crystal & case & experimental value & theory & remark & maximum zone-center phonon frequency (no LO-TO splitting) [1/cm] \\
\hline
magnesium oxide & -2.4% equibiaxial strain in (111) & unstrained MgO (rocksalt, Fm-3m): highest zone-centre phonon = 396 cm⁻¹ (single crystal, 300 K, infrared spectroscopic ellipsometry) & PBE & without LO-TO splitting & 412 \\